Simulation summary

Within LAK, PtSb [F-43m] is found to have an energy of formation of -0.4 eV/atom. As measured, PtSb (P63/mmc) has a formation enthalpy of -105 kJ/mol (298.15 K, direct synthesis calorimetry). An isolated sheet of TiZrS2Se2 (εxx = +2%, other strain components zero, x ∥ shortest lattice vector) was studied in PBEsol, where its work function equals 5.5 eV. Within r2SCAN, an isolated sheet of Pt2SnS2Te3Se (-1.2% uniaxial strain along the shortest lattice vector) (remark: doubtful) is found to have a hole mass (harmonic mean over directions) of 0.632 m_e. In2GaP3 [P3m1] was studied in r2SCAN, where its theoretical smallest direct gap equals 0.948 eV.